Computed values

## AlB2N2P (space group P3m1)
PBE0 results
computed min. direct gap: 3.039 eV

## Sr2RuNbO6 (space group I4/m)
PBEsol results
atomic volume: 12.4 Å³ per atom

## LaYH2O4 (space group Pm)
HSE06 results
computed min. direct gap: 5.661 eV

## Mo2S3Se (space group P21/m)
rVV10 results
computed Eg: 0.65 eV
experimental value: Mo2S3Se (alloy, P63/mmc): optical gap 1.79 eV (1 layer, photoluminescence)

## CaCdZnS3 (space group P3m1), +2% biaxial strain in the (0001) plane, other dimensions held
HSE06 results
computed min. direct gap: 2.353 eV

## LuInO3 (space group R-3c)
r²SCAN results
computed min. direct gap: 1.909 eV

## alpha-calcium difluoride, +0.5% uniaxial deformation along [001]
PBE results
computed Eg: 7.08 eV
experimental value: unstrained CaF2 (fluorite, Fm-3m): band gap 12.2 eV (low temperature)

## TaNb3AsP3 (space group Pmm2), -1.5% uniaxial strain along [100]
PBEsol results
atomic volume: 15.8 Å³ per atom

## TaNbAsP (space group Imm2), -0.5% biaxial strain in the (100) plane
r²SCAN results
remark: doubtful: the k-mesh, or the interpolation on it, may be too coarse
density of states within about 0.2 eV of the Fermi energy: 0.135 states/eV per atom

## Cd3SeTe2 (space group P3m1), pressurized to 1.5 GPa
PBE+D3 results
atomic volume: 32.0 Å³ per atom

## V4Co3Ni5Sn4 (space group P-43m)
PBE results
net spin moment: 0.02 Bohr magnetons per atom

## NiSc (space group Pm-3m), biaxial ε∥ = +3%, (001) plane
r²SCAN results
computed Eg: 0.00 eV

## Fe2Co3Pt3 (space group P-4m2), biaxial ε∥ = +0.8%, (001) plane
PBE results
lattice strain perpendicular to the (001) planes: -0.926 %

## W3Ta5 (space group P2/m), shear strain of +4.5% between the [001] and [010] directions
TPSS results
density of states within about 0.2 eV of the Fermi energy: 0.764 states/eV per atom

## ScInN2 (space group P3m1)
PBEsol results
atomic volume: 14.7 Å³ per atom

## Pb3SeO6 (space group P21/m), on the lattice of Pb3SO6
rev-vdW-DF2 results
remark: doubtful
mean distance between the selenium site and the 4 closest atoms: 1.680 Å